First-principles data

F2 adsorbed on bare θ-TaN(0001), ending in Ta, coverage 1.12 per nm², reacted: split into 2 × F (on Ta), 1 F-F bond opened | r2SCAN+rVV10 (remark: the surface is metastable, as it has a lower form) | nonlocal dispersion term of the adsorption energy: -0.19 eV
WC (space group P-6m2, no. 187), free-standing [0001] nanowire (d = 0.87 nm), W8C8 per period, 16 atoms in total | RPBE on rescaled r2SCAN geometries (remark: not checked against measurements) | excess energy over the bulk crystal (0 K): 0.978 eV/atom | excess energy per nominal surface area (0 K): 3.20 J/m²
Si(111) terminated with 1 ML Cl (one per top Si atom) and carrying an extra 6.9 Cl/nm², in-plane supercell area: 1.15 nm2 | r2SCAN+rVV10 (remark: a rebuilt layer, which a real surface needn't reach) | mean Bader charge before the modification (surface Si bonded to 1 Cl of the added atoms): 0.03 e | mean Bader charge after the modification (surface Si bonded to 1 Cl of the added atoms): 0.54 e | mean length of the intact back bonds to Si before the modification (surface Si bonded to 1 Cl of the added atoms): 2.352 Å | mean length of the intact back bonds to Si after the modification (surface Si bonded to 1 Cl of the added atoms): 2.326 Å
a vacancy of Ru in amorphous Ru50Zr50, mean over sites | PBEsol on r2SCAN geometries (remark: not checked against measurements; a learned potential made the glass; sites were chosen for an easy hop of the host's atom) | barrier for a neighbouring Ru atom to hop in: 1.02 eV
surface reaction HN(CH3)2_ads → N(CH3)2_ads + H_ads on single-crystal Ir(111) | optB88-vdW//rev-vdW-DF2 (remark: not checked against measurements) | reaction energy (each species adsorbed separately): 0.39 eV
wurtzite AlN with 33.3% Mg and 16.7% V on the cation sublattice, 0 GPa, Al24Mg16V8N48 quasirandom supercell, single configuration | DFT (PBEsol) (remark: the same calculation in r2SCAN+rVV10 missed its lab check; the gap is narrow, which makes responses unsure; functionals disagree widely) | electromechanical coupling kt²: 21.6 %
Cr-doped polar orthorhombic HfO2 (Pca2₁) with Cr on 12.5% of cation sites and charge-compensating vacancies on 3.12% of O sites, 0 GPa, Hf28Cr4O62 quasirandom supercell, single configuration | DFT (PBEsol) (remark: not checked against measurements) | Hill bulk modulus: 209 GPa | Hill shear modulus: 94 GPa
Ru_6 on clean monoclinic ZrO2(-111), most stable configuration found, no reaction with the surface | r2SCAN+rVV10 (remark: this method missed its lab check; rests on an intact structure that is metastable against reacting with the surface; the program warned about an electronic state) | binding energy per atom against isolated adatoms (positive if bound): 1.69 eV | energy to detach one atom as an isolated adatom: 2.12 eV
amorphous InGaZnO4 of low density (5.24 g/cm³), O atom (bonded to 2 In and 2 Zn at 1.95 to 2.24 Å), defect-free, quenched sample 6 | LAK on r2SCAN geometries (remark: such values missed their lab check; a learned potential made the glass) | quadrupole coupling C_Q of ¹⁷O: 1.61 MHz
dissociation of gas-phase SiCl3I⁺ into SiCl2I⁺ and Cl | ωB97M-V//ωB97X-D3(BJ) (remark: not checked against measurements) | dissociation energy at 0 K: 2.43 eV
ordered Hf0.5Zr0.5O2 (space group Pc, no. 7), S-for-O substitution, polar orthorhombic phase, Hf and Zr in alternate (001) planes, charge +2, on the O site with 2 Hf at 2.04 to 2.13 Å and 1 Zr at 2.17 Å, atom: O with 1 S at 1.70 Å, 1 Hf at 2.09 Å and 1 Zr at 2.23 Å, 1.7 Å from the defect | HSE06 ΔSCF on r2SCAN geometries (remark: such values missed their lab check) | core-level O 1s binding-energy shift (relative to the same site in the perfect crystal): 2.54 eV | core-level O 1s binding-energy shift (relative to the mean over O's sites in the perfect crystal): 2.30 eV
bare (111)-oriented gold surface, ordered monolayer of the thiol C12H10S (R-SH → RS* + ½ H2, R = biphenyl-4-yl), areal density 3.43 nm⁻², 1-molecule supercell | rev-vdW-DF2 (remark: not checked against measurements; without the metal adatoms that real thiolates bind; without the herringbone reconstruction) | reaction energy per molecule (from the uncoated surface and the gas, negative if favourable): -1.29 eV | reaction energy per area (from the uncoated surface and the gas, negative if favourable): -4.4 eV/nm²
gaseous YCl2(NCO) | PBE0-D3(BJ) | Y-Cl distance (centre to ligand): 2.438 Å | Y-N distance (centre to ligand): 2.123 Å | intrinsic atomic orbital charge on the central Y: 1.39 e | Bader charge on the central Y: 2.20 e
one Re atom on free-standing monolayer 1H-WS2 with one S vacancy in the upper face | r2SCAN+rVV10 (remark: not checked against measurements; from below, a trap on the path costs more to leave) | barrier to pass through the sheet from where it lands (from above): 4.32 eV | barrier to pass through the sheet from where it lands (from below): 1.73 eV
AlN, layered hexagonal, buckling suppressed by constraint, cation-site dopants Mg (4.17%) and Hf (4.17%), 0 GPa, Al44Mg2Hf2N48 quasirandom supercell, single configuration | r2SCAN+rVV10 (remark: not checked against measurements) | energy relative to the wurtzite phase: 181.0 meV per formula unit
0.781 at.% P-substituted Ge (Fd-3m, impurity density 3.4×10²⁰ cm⁻³), neutral dopants in a periodic supercell, undoped r2SCAN lattice parameters, without SOC, CBM taken at L | HSE06 on r2SCAN geometries (remark: not checked against measurements; the mass is rough, as the band is strongly mixed) | band velocity relative to the undoped band's (corrected for the array's band folding, at the Fermi surface): 0.96
gas-phase reaction Al(MeCp)Cl2 → AlHCl2 + cyclo[C(CH2)CHCHCHCH] | optB88-vdW//PBE0-D3(BJ) (remark: the same calculation in ωB97M-V missed its lab check on main-group barriers; the saddle lies below the separated products; a bond opens before this saddle, over an unknown barrier) | activation enthalpy at 298 K (one step): 167.3 kJ/mol
α-LuAlB4, unit cell chosen so that c < a < b | r2SCAN meta-GGA | lattice constant a: 5.884 Å | lattice constant b: 11.402 Å | lattice constant c: 3.493 Å; vs lab value: a = 5.905, b = 11.444, c = 3.51 Å (single crystal, 298 K, single-crystal X-ray diffraction, on the paper's own axes)
P21/c monoclinic phase of ZrO2 with Sc dopants at 6.25% of cation sites and charge-neutralizing O vacancies at 1.56% of sites, film constrained in plane to the (111) net of the polar phase, biaxially strained by +2%, own lowest-energy orientation, alloy modeled by one Zr30Sc2O63 SQS | HSE06 on r2SCAN+rVV10 geometries (remark: not checked against measurements) | highest filled level relative to the polar Pca21 film's (aligned at the anions): -0.22 eV | lowest empty level relative to the polar Pca21 film's (aligned at the anions): -0.21 eV
adlayer of N(CH3)2 on the Si-terminated (111) surface of C54 TiSi2, periodic surface cell of 1.36 square nanometres | rev-vdW-DF2 (remark: the surface itself rearranges; may be far too high, as forms that rebuild the surface were set aside) | work function (8.8 per nm²): 3.05 eV | mean Bader charge per adsorbate (8.8 per nm²): -0.79 e
gas-phase dissociative electron attachment e⁻ + iPr-amd → CH3CNCH(CH3)2⁻ + NiPr, parent molecule: the neutral radical of the N,N'-diisopropylacetamidinato ligand | B2GP-PLYP-D3(BJ)//ωB97X-D3(BJ) (remark: not checked against measurements) | thermochemical threshold energy at 0 K: 2.73 eV
gas-phase dissociation SnMeBr2⁻ → SnBr2⁻ + CH3 | ωB97M-V//ωB97X-D3(BJ) (remark: not checked against measurements) | dissociation energy at 0 K: 2.48 eV
TiN (100), bare, reaction MoCl5 → MoCl4* + Cl* at a full inhibitor layer of methanethiol (bound by MeSH → CH3S* + ½ H2; 6.2 per nm²), less one molecule per cell,, 1.78 nm² periodic slab model | r2SCAN+rVV10 | Bader charge of the reacting Ti atom at the transition state: 1.98 e | Bader charge of the reacting Mo atom at the transition state: 1.71 e | Bader charge of the reacting Cl atom at the transition state: -0.64 e
surface reaction CH3C(ads) + O(ads) → CH2C(ads) + OH(ads) on Ru(10-15) | rev-vdW-DF2 | C-H distance in the transition state (breaking bond): 1.34 Å | H-O distance in the transition state (forming bond): 1.27 Å | magnitude of the transition state's imaginary frequency (rigid slab): 1452 cm-1 | net Bader charge on the adsorbate in the transition state: -1.12 e | zero-point correction to the forward barrier: -0.11 eV